First-principles data

1. InBaO3 (Pm-3m, No. 221), substitutional Hg on the In site, on 1 of 7 sublattice sites: r2SCAN+SOC N(E) within ~0.4 eV of EF 0.742 states/eV per atom
2. Ta2Te3, sheet: TM (remark: doubtful) N(E) within ~0.4 eV of EF 0.374 states/eV per atom
3. body-centered tetragonal indium metal: HISS N(E) within ~0.4 eV of EF 0.358 states/eV per atom
4. InTi2S (R3m, No. 160), substitutional O on the S site, on 1 of 7 sublattice sites: r2SCAN+SOC N(E) within ~0.4 eV of EF 0.665 states/eV per atom
5. rocksalt chromium(III) nitride (Fm-3m, No. 225): DFT (r2SCAN) (remark: not the ground state) N(E) within ~0.4 eV of EF 0.581 states/eV per atom, spin polarization near the Fermi level 77.41 %, highest spin magnetic moment among all atomic sites 2.715 Bohr magnetons [observed: ordered moment = 2.4 μB (for Cr, in the orthorhombic phase below the Néel point, by neutron diffraction)]
6. Sn3La3Ca2 (P63/mcm, No. 193), neutral vacancy on the Ca sublattice, 32-site supercell: DFT (PBEsol) N(E) within ~0.4 eV of EF 0.540 states/eV per atom
7. Ga4Pt3IrLa2 (C222, No. 21), substitutional In on the Ga site (site 3 of 3), on 1 of 12 sublattice sites: DFT (r2SCAN) N(E) within ~0.4 eV of EF 0.542 states/eV per atom
8. Nb4Ba3O12 (Im-3m, No. 229): hybrid DFT (HSE06) (remark: doubtful) N(E) within ~0.4 eV of EF 0.149 states/eV per atom
9. FeMoTi6 (I4/mmm, No. 139), substitutional Nb on the Mo site, on 1 of 4 sublattice sites: r2SCAN+SOC N(E) within ~0.4 eV of EF 1.355 states/eV per atom
10. CoFeP4 (P2/m, No. 10): DFT (PBEsol) N(E) within ~0.4 eV of EF 0.355 states/eV per atom, spin polarization near the Fermi level 8.89 %, highest spin magnetic moment among all atomic sites 0.134 Bohr magnetons
11. Nb5B2As (Fmmm, No. 69), neutral interstitial B, 32-site supercell: BEEF-vdW N(E) within ~0.4 eV of EF 0.363 states/eV per atom
12. Ti2NbHfO8 (Pmm2, No. 25), substitutional F on the O site (site 8 of 8), on 1 of 16 sublattice sites: DFT-LDA N(E) within ~0.4 eV of EF 0.341 states/eV per atom